Computed values

- trigonal Ge₇Si₅ (space group #156), neutral Ge vacancy defect (site 5 of 7), 48-atom simulation cell, Si-rich chemical potentials: MS2 (remark: doubtful: it includes the strain energy of another functional's geometry) defect formation energy 2.70 eV
- monoclinic yttrium niobate (0 0 1) (space group #13), d_slab = 10.5 Å: SevenNet-0 (machine-learned potential) surface energy 0.84 J/m2
- rhombohedral SnSb₂Te₄ (space group #166): LDA energy of formation -0.17 eV/atom; vs observed: formation enthalpy -140.4 kJ/mol, or -0.2079 eV/atom (298 K, EMF)
- 6R-tantalum disulfide (space group #160), 2D sheet, N = 2 layers: PBE+D3(BJ) (remark: doubtful) work function 5.05 eV; vs observed: TaS2 (P63/mmc): work function 5.6 eV
- B1 lithium chloride (1 1 0), d_slab = 8.9 Å: LAK theoretical smallest direct gap 5.687 eV; vs observed: bulk LiCl (NaCl structure, Fm-3m): band gap 9.4 eV
- monoclinic ordered SnS₁.₂₅Te₀.₂₅Se₀.₅ (space group #8), neutral Se-on-S antisite (site 3 of 4), relative to the pure elements, supercell of 24 atoms: PET-OMAD-S (machine-learned potential) defect formation energy 0.17 eV
- γ-indium monoselenide, neutral Se vacancy defect (site 2 of 2), 28-atom simulation cell, Se-rich chemical potentials: PBE+D3(BJ) defect formation energy 2.25 eV
- Pd2GeSi (space group Pmc21), Zn substituting for Si, 1 in 8: PBE density of states within about 0.4 eV of the Fermi level 0.274 states/eV per atom